DFT results

Task: estimate the DD-RSH-CAM result for C4H6O3 (P21/c).
Answer: calculated band gap 10.92 eV

Task: estimate the r2SCAN+D4 result for Te (Pm-3m) (NM calculation).
Answer: calculated band gap 0.00 eV
Experiment gives Te (P3221) a band gap of 0.33 eV.

Q: What does DFT-HSE06 give for MgIn2N2 (P6_3/mmc)?
A: The calculated band gap is 1.08 eV.

Task: estimate the DFT-r2SCAN result for CrZr15O32 (P1).
Answer: calculated band gap 1.64 eV

Task: estimate the an optimally tuned hybrid with spin-orbit coupling result for YWN3 (C2/c).
Answer: calculated band gap 3.42 eV

Task: estimate the r2SCAN+U+rVV10 result for Nb3MoO8 (Cm).
Answer: calculated band gap 0.32 eV

Task: estimate the DFT (LDA) result for Sc3MgC (Pm-3m).
Answer: calculated band gap 0.00 eV

Q: What does r2SCAN+rVV10 give for PdSe (R-3m)?
A: The calculated band gap is 0.00 eV.
Experimentally, PdSe (B34, P42/m) has a band gap of 0.2 eV (polycrystal, thermal gap, n-type).